Simulation summary

Formula; Space group; Case; Method; Remark; Result; experimental value
HfNb2Pd15Si3; #65; -0.8% uniaxial strain parallel to [010]; DFT-r2SCAN; -; atomic volume 15.3 Å³/atom; -
CaSbS3; #148; -; r2SCAN+D3(BJ); -; average electron effective mass 0.83 m0; -
Ta2Ni; #139; -; RPA@r2SCAN; -; formation energy from the elements -0.07 eV per atom; -
rock-salt InP; -; +1.6% uniaxial strain parallel to [110]; DFT-HSE06; -; "DOS near E_F (about ±0.2 eV) 0.419 states/eV per atom; average Fermi velocity 8.130 10⁵ m/s; E_strained − E_unstrained 1.200 meV per atom; uniaxial normal stress (compression negative) 1.397 GPa"; -
SrMg2Hg2; I4/mmm; -; DFT-r2SCAN; -; DOS near E_F (about ±0.2 eV) 0.522 states/eV per atom; -
ordered Ba0.2Sr0.8O; #12; -; PET-MAD-S 1.6 (machine-learned potential); -; frequency of the lowest Γ-point optical mode (negative values denote imaginary frequencies) 76.93 cm⁻¹; -
Pd7Sn3; #12; -; HSE03; -; atomic volume 16.5 Å³/atom; -
FeCo2Pb; Fm-3m; on the lattice of FeCo2Ga; SCAN; -; total magnetic moment per atom 1.47 Bohr magnetons per atom; -
Zr2ScFe2Cu; #107; -; DFT-r2SCAN; -; "a 4.437 Å; cell length c 19.59 Å; mass per unit volume 6.936 g/cc; ⟨d_NN⟩ 2.709 Å; smallest first-neighbour distance of scandium 2.720 Å; longest center-to-vertex distance in the Sc coordination polyhedron 3.484 Å"; -
InBiS; #12; -; DFT (LDA); -; calculated electronic band gap 0.40 eV; -
ordered ReSe1.5Te0.5; #187; -; DFT (LDA); -; "DOS near E_F (about ±0.4 eV) 0.947 states/eV per atom; largest local magnetic moment (spin contribution) 0.000 Bohr magnetons; near-E_F spin polarization 1.97 %"; -
C6H8N2O3; C2/c; at 1.5 GPa; HLE17; -; calculated electronic band gap 3.56 eV; -
ordered Mg0.5Cd0.5SnO3; #146; -; MACE-MPA-0 (machine-learned potential); -; formation energy from the elements -1.91 eV per atom; -
Mn8Co10NiPd; I4/mmm; at 2.5 GPa; DFT-PBEsol; -; relative volume variation -1.153 %; -
C26H18Se2; #2; pressurized to 1 GPa; HSE06+D3(BJ); -; atomic volume 9.7 Å³/atom; C26H18Se2 (P-1) at ambient pressure: volume = 11.06 Å³/atom (292 K, diffraction)
In2Al4P5Sb; #156; -; SCAN+rVV10; -; average electron effective mass 0.36 m0; -
SrPtCuZn; #160; -; DFT-HSE06; -; "DOS near E_F (about ±0.2 eV) 0.310 states/eV per atom; average Fermi velocity 7.401 10⁵ m/s; VRH shear modulus G 25.69 GPa; polycrystalline Young's modulus (Hill) 67.41 GPa; second-order elastic constant C11 132.4 GPa; second-order elastic constant C12 64.02 GPa"; -
MgScNO; #57; -; DD-r2SCANH; -; calculated lowest direct bandgap 3.366 eV; -
Sc2CdGeO5; #156; -; r2SCAN+rVV10; -; "mass per unit volume 5.104 g/cc; ⟨d_NN⟩ 2.193 Å; a 3.252 Å; cell length c 12.61 Å; Cd-site bond length averaged over the 6 nearest neighbours 2.345 Å"; -
CO2; #136; initialized in the P41212 phase; HSE06+D3; -; "mass per unit volume 1.609 g/cc; ⟨d_NN⟩ 1.162 Å; cell length c 4.817 Å; shortest interatomic distance involving C 1.162 Å"; CO2 (solid, Pa-3): density = 1522 kg/m³, or 1.522 g/cm³ (213 K)
Sr2CdH6; #164; -; SevenNet-0 (machine-learned potential); -; formation energy from the elements -0.31 eV per atom; -
ordered Hf0.25Zr0.75TiGe; #38; -3.6% biaxial (010) strain at constant perpendicular cell length; DFT-PBEsol; -; "DOS near E_F (about ±0.4 eV) 0.835 states/eV per atom; E_strained − E_unstrained 57.26 meV per atom; average in-plane normal stress (+ tensile, − compressive) -15.36 GPa"; -
PtNi2Ge4; #166; -1.2% biaxial strain parallel to (0001); DFT-PBEsol; -; atomic volume 14.9 Å³/atom; -
Cs2Sc2Bi2S; #139; -; DFT (LDA); -; DOS near E_F (about ±0.2 eV) 0.312 states/eV per atom; -
Ni2In; #227; -; WC; -; formation energy from the elements -0.03 eV per atom; -
NbIr3Al2; #123; -; DFT-PBEsol; without LO-TO splitting; highest phonon wavenumber at q = 0 (without LO–TO splitting) 406 cm⁻¹; -
Mg7S2Se2Te3; #160; -1.5% biaxial strain parallel to (11-20); DFT-HSE06; -; "a 4.257 Å; cell length c 72.98 Å; mass per unit volume 3.323 g/cc; ⟨d_NN⟩ 2.558 Å; smallest first-neighbour distance of selenium 2.553 Å; longest center-to-vertex distance in the Se coordination polyhedron 2.599 Å"; -
Au2ZnSiSeTe3; #1; -; TPSSh; -; calculated lowest direct bandgap 1.280 eV; -
CeZnPb; #194; -; DFT-HSE06; -; "DOS near E_F (about ±0.2 eV) 0.778 states/eV per atom; near-E_F spin polarization 31.00 %; largest local magnetic moment (spin contribution) 1.007 Bohr magnetons"; -
LiBa4Bi3O12; #229; -1% uniaxial strain parallel to [111]; DFT-r2SCAN; -; atomic volume 15.3 Å³/atom; -
AlGa; R-3m; -0.5% biaxial strain in the (0001) plane; DFT-r2SCAN; doubtful: the k-mesh, or the interpolation on it, may be too coarse; atomic volume 16.4 Å³/atom; -
BaAlCuS3; Cmcm; -; MS2; -; calculated electronic band gap 0.99 eV; -